DFT results

Q: What does PBEsol+D3(BJ) give for NaCl-type CsBr (-4.5% biaxial strain in the (001) plane) (remark: without LO-TO splitting)?
A: The highest-frequency Γ mode without LO–TO splitting is 121 1/cm.
Measurements on unstrained CsBr (Pm-3m) find a highest zone-centre phonon of 76.39 cm⁻¹ (measured phonon dispersion).

Task: estimate the PBE result for BiTaSe4 [I41/amd].
Answer: volume 61.6 Å3/atom

Task: estimate the LDA result for B2 CsAu (at 1 GPa).
Answer: hole effective mass (harmonic mean over directions) 0.159 mₑ

Task: estimate the LDA result for NaLiTa2O4 [P-3m1] (remark: doubtful: it includes the strain energy of another functional's geometry).
Answer: formation energy from the elements -2.65 eV/atom

Q: What does PBEsol give for HfSnS4 [P-4m2] (on the lattice of HfTiS4)?
A: The average nearest-neighbour interatomic distance is 2.455 Å and the average Sn-site bond length (4 nearest neighbors) is 2.486 Å.

Task: estimate the PBEsol result for PbTi2ZrO6 [P4/mmm].
Answer: total magnetic moment per atom 0.12 Bohr magnetons per atom

Task: estimate the PET-MAD-S 1.6 (machine-learned potential) result for cubic ZnSe.
Answer: volume 22.7 Å3/atom
As measured, it has a volume of 22.55 Å³/atom (diffraction).

Task: estimate the LDA result for monoclinic HfO2 [P21/c] (-1% biaxial strain in the (010) plane) (remark: doubtful).
Answer: hole effective mass (harmonic mean over directions) 3.323 mₑ

Q: What does PET-OMat-S (machine-learned potential) give for In2GaAl3Sb6 [P3m1]?
A: The bulk modulus B is 44 GPa.

Task: estimate the HSEsol result for h-ScN [P63/mmc].
Answer: calculated direct band gap 2.188 eV
Measurements on ScN (rock-salt, Fm-3m) find a smallest direct gap of 2.1 eV.

Task: estimate the rSCAN result for Pb3ZrHfSnO9 [Pm].
Answer: hole effective mass (harmonic mean over directions) 0.774 mₑ

Task: estimate the PBE result for Hf2ZrVSi4 [Pmmm] (at 12 GPa).
Answer: volume 15.3 Å3/atom